First-principles data

[DFT-r2SCAN] tetragonal mercury sulfide [P42/mnm], indium replacing mercury (In(Hg)), 1 of 16 replaced (remark: doubtful): substitution energy = -0.93 eV
[DFT (LDA)] Ti4MoIr3 [I4/mmm], (100) surface, 10.9 Å film: work function = 4.30 eV
[HSEsol] monoclinic Mg5VO6 (magnesium vanadium oxide) [C2/m], (010) facet, 13.4 Å slab: largest spin moment on one atom = 2.624 μB
[DFT-r2SCAN] Au3Ag2 [P4/m], neutral Ag-on-Au antisite (next to 8 Ag and 4 Au), 30-atom cell: mean outward shift of the defect site's first shell of neighbours = -0.002 Å, largest shift of a host atom = 0.012 Å
[PBEsol+SOC] hexagonal MnCoGe (manganese cobalt germanide) [P63/mmc], (10-10) facet, 3.5 Å slab: magnetic moment = 1.35 μB per atom
[BEEF-vdW] tetragonal NbMoNi2Al4 intermetallic [P-4m2], neutral aluminum-on-nickel antisite (Al(Ni)), 32-atom cell, μi = μi(pure element) (remark: doubtful: it includes the strain energy of another functional's geometry): formation energy = -0.54 eV
[HSE12] rock-salt plutonium monoantimonide: calculated band gap = 0.00 eV
[r²SCAN+D3(BJ)] tetragonal AuAg2S2 (gold silver sulfide) [I4/mmm], selenium replacing sulfur (Se(S)), 1 of 10 replaced: substitution energy = 0.21 eV
[PET-OMat-S (machine-learned potential)] monoclinic Li2CaI4 (lithium calcium iodide) [C2/m], (110) facet, 13.0 Å slab: surface energy = 0.14 J/m²
[DFT-PBEsol] TaRu2Fe [Fm-3m]: magnetic moment = 1.14 μB per atom
[DFT-HSE06] TbScGe (terbium scandium germanide), (001)-oriented film, ca. 8 Å thick, outermost terbium exchanged for yttrium: density of states within about 0.2 eV of the Fermi level = 1.060 states/eV per atom
[TASK] rhombohedral double perovskite Ba2BiTaO6: calculated widest gap near the Fermi level = 3.544 eV, calculated gap between filled and empty levels = 3.544 eV; vs measured: Ba2BiTaO6 (R-3): band gap 3.2 eV (film, 40 nm, optical absorption)